Simulation summary

Zr2Se5S (Pm) | r2SCAN+rVV10 | computed electronic band gap 0.72 eV
cubic antiperovskite Li3SeF | hybrid DFT (HSE06) | computed electronic band gap 5.04 eV
GaSi2Se (P-3m1) | hybrid DFT (HSE06) | computed electronic band gap 1.36 eV
CsIn(TeO3)BrCl (P-1) | hybrid DFT (HSE06) | computed electronic band gap 4.61 eV
caesium selenite (Cs2SeO3) (P-3m1) | DD-RSH-CAM with spin-orbit coupling | computed electronic band gap 7.65 eV
La2W2O9 (I213) | hybrid DFT (HSE06) | computed electronic band gap 4.52 eV
stannite Cu2ZnSiS4 (I-42m) | hybrid DFT (HSE06) | computed electronic band gap 2.53 eV [expt.: Cu2ZnSiS4 (orthorhombic, wurtzite-derived, Pmn21): band gap = 3.25 eV]
Cd2(BF4)As (I-42d) | hybrid DFT (HSE06) | computed electronic band gap 2.94 eV
sodium bismuth disulfide (NaBiS2) (C2/c) | G0W0 with spin-orbit coupling | computed electronic band gap 0.91 eV [expt.: NaBiS2 (alloy, Fm-3m): band gap = 1.4 eV (nanostructure, optical absorption)]
PtGeIr2S4 (Cc) | hybrid DFT (HSE06) | computed electronic band gap 0.81 eV
BaPbTi2O6 (P3m1) | hybrid DFT (HSE06) | computed electronic band gap 3.59 eV
aluminium antimonate (AlSbO4) (Cmmm) | DD-r2SCANH with spin-orbit coupling | computed electronic band gap 5.26 eV
Pr3HfAs2F7 (P-3m1) | hybrid DFT (HSE06) (remark: 4f levels left out) | computed electronic band gap 0.61 eV
Y3Re5In (P63/mmc) | DFT (r2SCAN) | computed electronic band gap 0.00 eV
K2I4O11 (P1) | hybrid DFT (HSE06) | computed electronic band gap 4.34 eV
DyAlB4 (P6/mmm) | DFT (r2SCAN) (remark: 4f levels left out) | computed electronic band gap 0.00 eV